Simulation summary

* ZnB4In (Pmmm, no. 47): MACE-MPA-0 (machine-learned potential) (remark: doubtful: it relaxed to a cell whose proportions differ from the given one's by over 8%) average volume per atom 10.6 A^3/atom
* CsCl-type HfPt: LDA average volume per atom 17.4 A^3/atom; vs experimental value: volume = 16.85 Å³/atom (diffraction)
* V3B4 (Immm), -1% biaxial strain in the (010) plane: PET-MAD-S 1.6 (machine-learned potential) average volume per atom 8.3 A^3/atom; vs experimental value: unstrained V3B4 (Immm): volume = 8.52 Å³/atom (diffraction)
* Mg2Zn2S3Te (P3m1): PET-OMat-S (machine-learned potential) (remark: without LO-TO splitting) ω_max(Γ) 370 1/cm
* Si2GeO6 (C222, no. 21), external pressure of 5 GPa: PBEsol d_max from O to its first coordination shell 1.721 Å, relative volume change -4.094 %
* ordered Sn0.5Ge0.5O2 (Cmmm, no. 65), uniaxial [100] strain of +1%: PBE E(ε) − E(0) 0.934 meV per atom, uniaxial stress (+ tensile, − compressive) 3.028 GPa
* Ru4CoPtNi2 (P4/mmm, no. 123): PBEsol formation energy per atom 0.15 eV atom⁻¹
* BaSrTbTaO6 (F-43m, no. 216): HSE06 calculated band gap 3.77 eV